DFT results

Eu<sub>2</sub>O<sub>2</sub>S (P-3m1) was studied in PBEsol, where its V/N equals 17 Å^3/atom.
Within rev-vdW-DF2, the titanium selenide TiSe<sub>2</sub> (P6<sub>3</sub>mc) (biaxially strained by -1% in the (0001) plane) is found to have a V/N of 22 Å^3/atom. Measurements on unstrained TiSe2 (P-3m1) find a volume of 21.80 Å³/atom (diffraction).
HgPd<sub>2</sub>Ag intermetallic (Fm-3m) was studied in PET-OMat-S (machine-learned potential), where its V/N equals 17 Å^3/atom.
the tantalum titanium nitride TaTiN (P4/nmm) was studied in r2SCAN, where its V/N equals 13 Å^3/atom.
C<sub>3</sub>H<sub>6</sub>MoN<sub>2</sub>O<sub>6</sub> (P2<sub>1</sub>/m) (at 1.5 GPa) was studied in r2SCAN+rVV10, where its V/N equals 10 Å^3/atom. When C3H6MoN2O6 (P21/m) at ambient pressure is measured, the volume is 10.82 Å³/atom (173 K, diffraction).
CoAg (R-3m) (+0.8% biaxial strain in the (0001) plane) was studied in EAM (force field), where its V/N equals 14 Å^3/atom.
Within rev-vdW-DF2, CClN (I4mm) (at 2 GPa) is found to have a V/N of 19 Å^3/atom. In the lab, CClN (Pmmn) at ambient pressure shows a volume of 21.63 Å³/atom (diffraction).
Within r2SCAN, the magnesium manganese mercury telluride MgMn<sub>3</sub>Hg<sub>2</sub>Te<sub>6</sub> (C2) is found to have a V/N of 33 Å^3/atom.
Within PBEsol+D3, CF5NS2 (P-1) (at 6 GPa) is found to have a V/N of 11 Å^3/atom. Measurements on CF5NS2 (P-1) at ambient pressure find a volume of 15.72 Å³/atom (diffraction).
monoclinic Pt<sub>3</sub>Si (biaxially strained by -2% in the (100) plane) was studied in HSE06, where its V/N equals 14 Å^3/atom.
Ac<sub>2</sub>OH<sub>4</sub> (R-3m) was studied in r2SCAN, where its V/N equals 14 Å^3/atom.
Within PBEsol, Pb<sub>2</sub>GeBeTe<sub>4</sub> (Cmmm) is found to have a V/N of 29 Å^3/atom.